1. ordered Ga<sub>2.5</sub>Al<sub>1.5</sub>F<sub>11</sub> (P1, No. 1): r2SCAN+rVV10 modulus of elasticity in shear 50 GPa, elastic modulus 108 GPa
2. Ti7NbN8 (Fm-3m): r2SCAN modulus of elasticity in shear 197 GPa, elastic modulus 485 GPa
3. InZr6Sn16RuO48 (P-31m): r2SCAN modulus of elasticity in shear 99 GPa, elastic modulus 254 GPa
4. Ce<sub>7</sub>Ni<sub>2</sub>O<sub>16</sub> (Cmmm, No. 65): r2SCAN+U modulus of elasticity in shear 74 GPa, elastic modulus 196 GPa
5. Pt<sub>4</sub>Zn<sub>11</sub>Al (I4/mmm, No. 139): PBEsol modulus of elasticity in shear 48 GPa, elastic modulus 129 GPa
6. Ta<sub>2</sub>Mo<sub>2</sub>GaB<sub>4</sub> (Immm, No. 71): r2SCAN modulus of elasticity in shear 129 GPa, elastic modulus 334 GPa
7. PbCdZn4BeIn8Se20 (I-4): r2SCAN+rVV10 modulus of elasticity in shear 20 GPa, elastic modulus 50 GPa
8. Cs2Ca2HfNb2O10 (P21/c): r2SCAN modulus of elasticity in shear 39 GPa, elastic modulus 96 GPa
9. Er<sub>2</sub>TiTa<sub>2</sub>Si<sub>4</sub> (Pnma, No. 62): r2SCAN modulus of elasticity in shear 100 GPa, elastic modulus 244 GPa
10. YFe<sub>2</sub>Co<sub>5</sub>B<sub>2</sub> (Cmmm, No. 65): r2SCAN modulus of elasticity in shear 114 GPa, elastic modulus 285 GPa
11. YHf<sub>2</sub>Re<sub>6</sub> (P6<sub>3</sub>/mmc, No. 194): r2SCAN modulus of elasticity in shear 67 GPa, elastic modulus 184 GPa
12. rhombohedral Ru$_8$Ta$_7$CsGe$_2$As$_4$Te$_2$ (R-3m, No. 166): r2SCAN+rVV10 modulus of elasticity in shear 45 GPa, elastic modulus 120 GPa
13. MgGaAlSnO<sub>6</sub> (Pna2<sub>1</sub>, No. 33): r2SCAN modulus of elasticity in shear 82 GPa, elastic modulus 211 GPa
14. InAsO<sub>3</sub> (Pnma, No. 62): r2SCAN modulus of elasticity in shear 61 GPa, elastic modulus 157 GPa
15. Ni<sub>3</sub>BeSi<sub>2</sub> (Pnma, No. 62): r2SCAN modulus of elasticity in shear 90 GPa, elastic modulus 231 GPa
16. MgWN<sub>2</sub> (R3m, No. 160): r2SCAN modulus of elasticity in shear 204 GPa, elastic modulus 491 GPa
17. AgZn<sub>2</sub>AlO<sub>4</sub> (Pmn2<sub>1</sub>, No. 31): r2SCAN modulus of elasticity in shear 37 GPa, elastic modulus 102 GPa
18. AgSn<sub>2</sub>Te<sub>3</sub> (P4/mmm, No. 123): r2SCAN modulus of elasticity in shear 20 GPa, elastic modulus 54 GPa
19. Cr<sub>3</sub>Mo<sub>2</sub>O<sub>12</sub> (Pbcn, No. 60): r2SCAN modulus of elasticity in shear 36 GPa, elastic modulus 84 GPa
20. MoOsIr<sub>2</sub> (P2/m, No. 10): r2SCAN modulus of elasticity in shear 221 GPa, elastic modulus 552 GPa
21. Ac<sub>3</sub>AsS<sub>2</sub> (I4/mmm, No. 139): r2SCAN modulus of elasticity in shear 39 GPa, elastic modulus 99 GPa
22. Sn9Sb6OSe2 (Cm): r2SCAN modulus of elasticity in shear 17 GPa, elastic modulus 44 GPa
23. GdAg24Rh7F48 (P-1): r2SCAN modulus of elasticity in shear 9 GPa, elastic modulus 26 GPa
24. CaSnSe<sub>2</sub> (R-3m, No. 166): r2SCAN+rVV10 modulus of elasticity in shear 32 GPa, elastic modulus 79 GPa
25. BaFeO4 (Pnma): r2SCAN+rVV10 modulus of elasticity in shear 16 GPa, elastic modulus 45 GPa
26. FeCo<sub>2</sub> (I4/mmm, No. 139): r2SCAN modulus of elasticity in shear 120 GPa, elastic modulus 300 GPa
27. BaTa2O6 (P-31m): r2SCAN modulus of elasticity in shear 39 GPa, elastic modulus 104 GPa
28. scheelite-type HfSiO4 (I41/a): r2SCAN modulus of elasticity in shear 123 GPa, elastic modulus 318 GPa [lab value: HfSiO4 (I41/amd): Young's modulus = 297 GPa (powder, nanoindentation)]
29. CsRh4GeSiAs (P4/mmm): r2SCAN modulus of elasticity in shear 36 GPa, elastic modulus 90 GPa
30. Hf29TiO32N18 (Cm): r2SCAN modulus of elasticity in shear 80 GPa, elastic modulus 212 GPa
31. Th<sub>2</sub>Ta<sub>4</sub>Al<sub>7</sub> (R-3m, No. 166): r2SCAN modulus of elasticity in shear 81 GPa, elastic modulus 197 GPa
32. Ge<sub>5</sub>O(AsO<sub>4</sub>)<sub>6</sub> (R-3, No. 148): r2SCAN+rVV10 modulus of elasticity in shear 44 GPa, elastic modulus 107 GPa